Simulation summary

rhombohedral ZnTe6O13 (R-3), temperature: 300 K
functional: r²SCAN
upper cut-off frequency enclosing 50% of the integrated spectral thermal conductivity κ(ω) for 100 nm grains: 35 cm⁻¹
upper cut-off frequency enclosing 90% of the integrated spectral thermal conductivity κ(ω) for 100 nm grains: 251 cm⁻¹

melilite-type Nd2Be2SiO7
functional: r²SCAN
maximum thickness-shear electromechanical coupling coefficient k²: 2.0 %
maximum effective transverse piezoelectric coefficient e31,f: 0.45 C/m²
max. energy harvesting FoM: 2.3 GPa

monoclinic Ag3Ga(PO4)2 (C2/m), electron transport
functional: HSE06 + spin-orbit coupling
absolute Seebeck coefficient S(T = 300 K) at doping level N = 1e+18 cm⁻³: -406 uV/K
absolute Seebeck coefficient S(T = 300 K) at doping level N = 1e+19 cm⁻³: -215 uV/K
absolute Seebeck coefficient S(T = 300 K) at doping level N = 1e+20 cm⁻³: -70 uV/K

rhombohedral Ba7Fe(BO3)6 (R-3), temperature: 300 K
functional: r2SCAN+U
upper cut-off frequency enclosing 50% of the integrated spectral thermal conductivity κ(ω) for 100 nm grains: 40 cm⁻¹
upper cut-off frequency enclosing 90% of the integrated spectral thermal conductivity κ(ω) for 100 nm grains: 92 cm⁻¹

tetragonal NdZnAsO (P4/nmm)
functional: r2SCAN + spin-orbit coupling
remark: The undoped crystal's own electrons and holes change the coefficient by 10 μV/K or more up to 10¹⁸ per cm³ at 900 K, and the second set's often at heavier doping and lower temperature too. Those values hang on the gap, and on giving electrons and holes the same relaxation time. r2SCAN usually makes a gap too narrow. In the DFT code and without spin-orbit coupling, HSE06 gives these bands a gap of 1.61 eV
intrinsic a-axis conductivity per unit relaxation time (σa/τ) at T = 600 K: 0.00019 ×10¹⁸ per Ω m s
intrinsic a-axis conductivity per unit relaxation time (σa/τ) at T = 900 K: 0.012 ×10¹⁸ per Ω m s
intrinsic σ/τ along c at 600 K: 3e-05 ×10¹⁸ per Ω m s
intrinsic σ/τ along c at 900 K: 0.0017 ×10¹⁸ per Ω m s

β-gallium selenide (P6_3/mmc), temperature: 300 K
functional: r2SCAN+rVV10
lattice thermal conductivity along the a axis: 26 W m-1 K-1
κL,b: 26 W m-1 K-1
lattice thermal conductivity along [001]: 1.8 W m-1 K-1
observed: GaSe (P-6m2): thermal conductivity 16.2 W/(m K) (single crystal, in the basal plane, 300 K, read from curves of Guseinov & Rasulov 1966), thermal conductivity 2 W/(m K) (single crystal, along c, 300 K, read from curves of Guseinov & Rasulov 1966)

monoclinic Ba2GeP2 (P2_1/c), electron transport
functional: r2SCAN + spin-orbit coupling
remark: The undoped crystal's own electrons and holes change the coefficient by 10 μV/K or more up to 10¹⁸ per cm³ at 600 K and up to 10¹⁹ at 900 K, and the second set's often at heavier doping and lower temperature too. Those values hang on the gap, and on giving electrons and holes the same relaxation time. r2SCAN usually makes a gap too narrow. HSE06 gives these bands a gap of 0.94 eV
absolute Seebeck coefficient S(T = 900 K) at doping level N = 1e+18 cm⁻³: -278 uV/K
absolute Seebeck coefficient S(T = 900 K) at doping level N = 1e+19 cm⁻³: -412 uV/K
absolute Seebeck coefficient S(T = 900 K) at doping level N = 1e+20 cm⁻³: -264 uV/K
absolute Seebeck coefficient S(T = 900 K) at doping level N = 1e+21 cm⁻³: -83 uV/K

AgCuAl2Te4 (I-4)
functional: r2SCAN+rVV10
root-mean-square displacement of Ag along one axis at 298 K: 0.152 Å
root-mean-square displacement of Cu along one axis at 298 K: 0.139 Å
root-mean-square displacement of Al along one axis at 298 K: 0.112 Å
root-mean-square displacement of Te along one axis at 298 K: 0.110 Å

rhombohedral P2TeSe6 (R3)
functional: r2SCAN and r2SCAN+rVV10
remark: signs depend on the cell's orientation
electro-optical coefficient r33: -6.09 pm/V
electro-optical coefficient r22: 3.25 pm/V
electro-optical coefficient r41: 1.96 pm/V
electro-optical coefficient r51: -0.89 pm/V
electro-optical coefficient r13: -0.45 pm/V
electro-optical coefficient r11: -0.23 pm/V

triclinic arsenic oxytrifluoride (AsOF3) (P1), electron transport
functional: r2SCAN + spin-orbit coupling
absolute Seebeck coefficient S(T = 300 K) at doping level N = 1e+18 cm⁻³: -458 uV/K
absolute Seebeck coefficient S(T = 300 K) at doping level N = 1e+19 cm⁻³: -264 uV/K
absolute Seebeck coefficient S(T = 300 K) at doping level N = 1e+20 cm⁻³: -100 uV/K
absolute Seebeck coefficient S(T = 300 K) at doping level N = 1e+21 cm⁻³: -26 uV/K

La2ReO5 (I4/m), electrons
functional: HSE06 + spin-orbit coupling
absolute Seebeck coefficient S(T = 600 K) at doping level N = 1e+18 cm⁻³: -724 uV/K
absolute Seebeck coefficient S(T = 600 K) at doping level N = 1e+19 cm⁻³: -526 uV/K
absolute Seebeck coefficient S(T = 600 K) at doping level N = 1e+20 cm⁻³: -330 uV/K
absolute Seebeck coefficient S(T = 600 K) at doping level N = 1e+21 cm⁻³: -153 uV/K

rhombohedral Bi8Te3 (R-3m)
functional: r2SCAN+rVV10
⟨ωph⟩: 76 cm⁻¹
equivalent Debye temperature for the first phonon frequency moment: 146 K
maximum phonon gap width Δω_max: 0 cm⁻¹
zero-point energy correction: 14.2 meV per atom
gravimetric heat capacity at constant volume (298 K): 0.132 kJ/(kg K)

monoclinic gallium(III) telluride (Ga2Te3) (Cc), hole carriers
functional: HSE06 + spin-orbit coupling
absolute Seebeck coefficient S(T = 900 K) at doping level N = 1e+18 cm⁻³: 574 uV/K
absolute Seebeck coefficient S(T = 900 K) at doping level N = 1e+19 cm⁻³: 383 uV/K
absolute Seebeck coefficient S(T = 900 K) at doping level N = 1e+20 cm⁻³: 208 uV/K
absolute Seebeck coefficient S(T = 900 K) at doping level N = 1e+21 cm⁻³: 83 uV/K

Sc6IrO12 (R-3)
functional: r2SCAN and HSE06
centre of the most intense infrared absorption band: 463 cm⁻¹
infrared intensity IIR of the strongest IR-active phonon: 5732 km/mol
total infrared intensity: 25494 km/mol
max. polar LO freq.: 770 cm⁻¹

BaMn2(P2O7)2 (P-1), at 300 K
functional: r2SCAN+U
median phonon mean free path for heat conduction: 12 nm
median vg of heat-carrying phonons: 2.6 km s⁻¹
median phonon scattering time for heat-carrying modes: 5.2 ps

eta-AuSn4 (Ccce)
functional: r²SCAN
elastic compliance S11 at 0 K: 15.9 1/TPa
elastic compliance S22 at 0 K: 19.8 1/TPa
elastic compliance S33 at 0 K: 14.3 1/TPa
elastic compliance S12 at 0 K: -7.42 1/TPa
elastic compliance S13 at 0 K: -3.21 1/TPa
elastic compliance S23 at 0 K: -5.99 1/TPa

orthorhombic SiP2 (Pnma)
functional: r2SCAN+rVV10
formation energy from the elements: -0.15 eV/atom

orthorhombic BiSbSe3 (Pnma)
functional: r2SCAN and r2SCAN+rVV10
static dielectric constant ε0: 46.5

tetragonal ordered Ba0.8Sr0.2F2 (I4/m), electron transport
functional: HSE06 + spin-orbit coupling
absolute Seebeck coefficient S(T = 600 K) at doping level N = 1e+18 cm⁻³: -497 uV/K
absolute Seebeck coefficient S(T = 600 K) at doping level N = 1e+19 cm⁻³: -302 uV/K
absolute Seebeck coefficient S(T = 600 K) at doping level N = 1e+20 cm⁻³: -128 uV/K
absolute Seebeck coefficient S(T = 600 K) at doping level N = 1e+21 cm⁻³: -37 uV/K

monoclinic UIBr3 (C2/m)
functional: r2SCAN+rVV10
U–Br nearest-neighbor distance: 2.65 Å
U–I nearest-neighbor distance: 3.03 Å

Ca3Ta2O8 (Cmce)
functional: r²SCAN
Fröhlich α (electrons): 2.01
polaronic binding energy of a conduction electron: 135 meV
polaron mass for electrons: 0.78 m₀
hole polaron coupling constant (Froehlich alpha): 5.84
average longitudinal optical (LO) phonon energy: 65 meV

monoclinic AsP3 (Pm), temperature: 600 K
functional: r2SCAN+rVV10
median speed of heat-carrying phonons along the lowest-κ direction: 1.3 km s⁻¹
median lifetime of phonons carrying heat along the worst-conducting direction: 3.0 ps

ScAl2CON (R-3m), holes
functional: HSE06 + spin-orbit coupling
absolute Seebeck coefficient S(T = 300 K) at doping level N = 1e+18 cm⁻³: 517 uV/K
absolute Seebeck coefficient S(T = 300 K) at doping level N = 1e+19 cm⁻³: 319 uV/K
absolute Seebeck coefficient S(T = 300 K) at doping level N = 1e+20 cm⁻³: 126 uV/K
absolute Seebeck coefficient S(T = 300 K) at doping level N = 1e+21 cm⁻³: 15 uV/K

24R-SiC (R3m), at 600 K
functional: r²SCAN
3rd-order/2nd-order force ratio in percent for thermal displacements with classical statistics: 15
four-phonon share of heat-carrying phonon scattering in per cent: 3
coherence contribution to lattice thermal conductivity in percent: 1